Benchmark for C2H4N4S (P21/c)

### Volume
| source | value | notes |
|---|---|---|
| lab | 10.84 Å³/atom | 298 K, diffraction |
| lab | 10.24 Å³/atom | 100 K, diffraction |
| r2SCAN+rVV10 | 9.81 Å³/atom | calculated |